Calculated properties

With DFT-r2SCAN, we obtain for the point defect Si_Cu in B2 PdCu (#221) (12.5% Si substitution) a density of states within about 0.4 eV of the Fermi level of 0.275 states/eV per atom.

With DFT (LDA), we obtain for Sn3As2Se6 (P-3) a computed gap between filled and empty levels of 0.000 eV.

With r2SCAN+D4, we obtain for a two-dimensional structure of monoclinic LiTlCl4 (#12) (3-layer) a cleavage energy of 0.15 J/m².

With DFT-PBEsol, we obtain for the point defect Pb_Si in C54-TiSi2 (sublattice concentration 1/24) a density of states within about 0.4 eV of the Fermi level of 0.379 states/eV per atom.

With rVV10, we obtain for Cl substituting for S (site 6 of 7) in TiMo3S7Se (Pm) (1 in 28) a density of states within about 0.4 eV of the Fermi level of 0.331 states/eV per atom.

With DFT-PBEsol, we obtain for Zn substituting for In (site 3 of 4) in In4AlP4As (Imm2) (1 in 12) a substitution energy of 0.64 eV.

With rVV10, we obtain for the point defect Zr_Nb in rhombohedral Nb2Zn3Ga (#166) (sublattice concentration 1/8) a density of states within about 0.4 eV of the Fermi level of 0.503 states/eV per atom.

Calculations on orthorhombic RbSn2Br5 (#69) with DFT-PBEsol yield a computed widest gap near the Fermi level of 2.245 eV and a computed gap between filled and empty levels of 2.245 eV. Measurements on RbSn2Br5 (I4/mcm) find an optical gap of 3.2 eV (powder, optical spectroscopy).